DFT results

When AgMo$_{7}$ (Im$\bar{3}$m, no. 229) is calculated with DFT (PBEsol), the computed E$_{g}$ is 0.00 eV.

When ordered W$_{0.5}$Mo$_{0.5}$Se$_{2}$ (P$\bar{6}$m2, no. 187) (+2.25% biaxial strain in the (0001) plane) is calculated with GFN1-xTB (tight binding), the computed E$_{g}$ is 0.74 eV. As measured, W0.5Mo0.5Se2 (monolayer, P63/mmc) has an optical gap of 1.57 eV (monolayer, 300 K, photoluminescence).

When 4Hc-TaSe$_{2}$ is calculated with r2SCAN+rVV10, the computed E$_{g}$ is 0.00 eV. Measurements on TaSe2 (P63/mmc) find a band gap of 0 eV (a metal, no gap).

We ran HSE06 hybrid DFT on LaSc2BO6 (R32) and found that its computed E$_{g}$ is 4.99 eV.

We ran PW91 on SrAu$_{2}$ (P6/mmm, no. 191) and found that its computed E$_{g}$ is 0.00 eV.

We ran GW (G0W0 from PBE) on cubic antiperovskite Ca$_{3}$NP and found that its computed E$_{g}$ is 1.75 eV.

We ran GW (G0W0 from LDA) on macedonite (PbTiO$_{3}$) (+1% biaxial strain in the (001) plane) and found that its computed E$_{g}$ is 3.15 eV.

When ZrReS$_{4}$ (P$\bar{6}$m2, no. 187) (+1% biaxial strain in the (0001) plane) is calculated with PBE+D3(BJ), the computed E$_{g}$ is 0.00 eV.

When FePtNi$_{6}$ (P4/mmm, no. 123) (+1.12% shear strain between [100] and [001]) is calculated with DFT (PBE), the computed E$_{g}$ is 0.00 eV.

When BiGeSbTe₄ (No. 8) is calculated with PBE0@PBE (remark: doubtful: the step to a band edge, which was taken from another method's bands, may not hold here), the computed E$_{g}$ is 0.80 eV. In the lab, BiGeSbTe4 (trigonal, R-3m) shows a band gap of 0.2 eV.

We ran rev-vdW-DF2 on V2Mo2SSe7 (P3m1) (on the lattice of Nb2Mo2SSe7) and found that its computed E$_{g}$ is 0.00 eV.

We ran vdW-DF2 on ScAlO$_{3}$ (C2/m, no. 12) and found that its computed E$_{g}$ is 4.08 eV.

When clinoenstatite-type MgGeO$_{3}$ is calculated with TASK, the computed E$_{g}$ is 4.33 eV. Experimentally, MgGeO3 (Pbca) has an optical gap of 5.68 eV (polycrystal, 295 K, diffuse reflectance).

When ordered AlP$_{0.5}$As$_{0.5}$ (Cm, no. 8) is calculated with HSE06 hybrid DFT, the computed E$_{g}$ is 2.09 eV.

We ran RPBE on wurtzite MgTe (+2.4% biaxial strain in the (11-20) plane) and found that its computed E$_{g}$ is 2.27 eV. In experiments on unstrained MgTe (β, wurtzite, P63mc), the band gap is 3.49 eV (direct).

We ran PW91 on AuZn$_{3}$ (Pm$\bar{3}$m, no. 221) and found that its computed E$_{g}$ is 0.00 eV. As measured, AuZn3 (primitive cubic, Pm-3n) has a band gap of 0 eV (a metal, no gap).

When Hf$_{2}$Si$_{2}$SeS (P4mm, no. 99) is calculated with SCAN, the computed E$_{g}$ is 0.00 eV.

When a free-standing 2D crystal of Fe$_{2}$SbPSe$_{6}$ is calculated with revPBE, the computed E$_{g}$ is 0.00 eV.

When ilmenite-type CaSnO$_{3}$ (+1% uniaxial strain along [0001], other dimensions held) is calculated with HSE06@PBE, the computed E$_{g}$ is 4.69 eV. Experiment gives unstrained CaSnO3 (R-3) a band gap of 4.4 eV (powder, optical absorption).

We ran DFT-LDA on orthorhombic SiS$_{2}$ and found that its computed E$_{g}$ is 2.40 eV.

We ran GW (G0W0 from PBE) on CdI2-type MgBr2 (P-3m1) and found that its computed E$_{g}$ is 6.44 eV. Experiment gives it a band gap of 8.2 eV.

We ran HSE06 hybrid DFT on SnPtS$_{4}$ (C2/m, no. 12) (at 3 GPa) and found that its computed E$_{g}$ is 0.00 eV.

We ran DFT (PBEsol) on LiScS2 (R-3m) and found that its computed E$_{g}$ is 1.33 eV.

When ZrSnO$_{4}$ (P2$_{1}$, no. 4) (on the lattice of GeSnO4) is calculated with r2SCAN meta-GGA, the computed E$_{g}$ is 3.15 eV.

When TiPtSi (F$\bar{4}$3m, no. 216) is calculated with DFT (PBE), the computed E$_{g}$ is 0.87 eV.

We ran r2SCAN meta-GGA on Mg$_{2}$Cd$_{2}$SeTe$_{3}$ (Cm, no. 8) (-0.8% uniaxial strain along [001]) and found that its computed E$_{g}$ is 1.78 eV.

When ordered W$_{0.25}$Mo$_{0.75}$ (P2/m, no. 10) (+1.5% biaxial strain in the (001) plane, other dimensions held) is calculated with DFT (PBE), the computed E$_{g}$ is 0.00 eV.

When PtIr$_{2}$Al$_{6}$ (Pmmm, no. 47) is calculated with DFT (PBE), the computed E$_{g}$ is 0.00 eV.

We ran DFT (PBEsol) on TaZrGe₂ (Pmmm, #47) (lattice parameters set to ZrTaSi₂ values) and found that its computed E$_{g}$ is 0.00 eV.

We ran GW (G0W0 from PBEsol) on Li$_{2}$SrSnS$_{4}$ (I$\bar{4}$2m, no. 121) (at 2 GPa) and found that its computed E$_{g}$ is 3.92 eV. When Li2SrSnS4 (tetragonal, I-42m) at ambient pressure is measured, the band gap is 3.1 eV.

We ran LDA (VWN) on ordered Hf$_{0.25}$Zr$_{0.75}$N (C2/m, no. 12) (+1.6% uniaxial strain along [010]) and found that its computed E$_{g}$ is 0.00 eV.

When WTiCN (P-3m1) is calculated with r2SCAN meta-GGA, the computed E$_{g}$ is 0.00 eV.